formula & symmetry & system & functional & remark & result & measured \\
\hline
α-Ti & P6₃/mmc & - & PET-OMat-S (machine-learned potential) & - & volume per atom 17.3 Å³/atom & volume 17.66 Å³/atom (diffraction) \\
beta-SiC & - & -1.2% biaxial strain parallel to (001) & PBEsol & - & volume per atom 10.2 Å³/atom & unstrained SiC (F-43m): volume 10.35 Å³/atom (diffraction) \\
ordered Mo₀.₇₅W₀.₂₅ & Fm3̄m & - & PBEsol & - & polycrystalline P-wave velocity 6.102 km/s; polycrystalline transverse sound velocity 3.260 km/s; elastic Debye temperature θ_D 435.4 K & - \\
villiaumite (NaF) & - & +2% strain along the [111] axis, no transverse cell relaxation & PET-OMAD-S+D3(BJ) (machine-learned potential) & - & strain-induced change in total energy 1.352 meV per atom; tension-positive uniaxial stress 1.765 GPa & - \\
KF & Fm-3m & at 10 GPa & PBE & without LO-TO splitting & top zone-centre optical mode 267 cm^-1 & KF (Fm-3m) at ambient pressure: highest zone-centre phonon 185.8 cm⁻¹ \\
GaBP₂ & P4̄m2 & - & PBEsol & - & lowest optical phonon frequency at Γ (imaginary shown as negative) 163.4 cm^-1 & - \\
SrMg₂Sb₂ & P3̄m1 & - & WC & - & volume per atom 29.7 Å³/atom & volume 29.96 Å³/atom (diffraction) \\
cubic V₃Si & - & at 12 gigapascals & r2SCAN & - & lattice constant a 4.596 angstrom; density 6.189 g cm⁻³; mean nearest-neighbour (NN) spacing 2.366 angstrom; minimum first-shell distance around V 2.298 angstrom; maximum first-shell bond length around vanadium 2.814 angstrom; volume change -5.153 % & V3Si (A15, Pm-3n) at ambient pressure: a = 4.722 Å (with 0.25% Fe, Mn); V3Si (Pm-3n) at ambient pressure: density 5.706 g/cm³ (X-ray) \\
NbAs₂ & C2/m & - & PET-OMAD-S (machine-learned potential) & - & volume per atom 17.8 Å³/atom & volume 18.01 Å³/atom (295 K, diffraction) \\
AlB2-type NbB2 & P6/mmm & at 6 GPa & r2SCAN & - & D(E) averaged from about 0.2 eV below to about 0.2 eV above E_F 0.326 states/eV per atom; average electron speed at the Fermi level 8.621 10⁵ m/s; direction-averaged ω_p 8.756 eV; intraband plasma energy for polarisation parallel to the basal plane 8.599 eV; ω_p ∥ c 9.062 eV; orientationally averaged ρλ figure of merit 5.986 10⁻¹⁶ Ω m² & - \\
ZrMo & Pm-3m & - & PBE & - & D(E) averaged from about 0.2 eV below to about 0.2 eV above E_F 1.735 states/eV per atom; average electron speed at the Fermi level 4.494 10⁵ m/s & - \\
ordered Sn₀.₆₂₅Si₀.₃₇₅ & P4̄3m & - & PET-OMAD-S (machine-learned potential) & - & B_0 51 GPa & - \\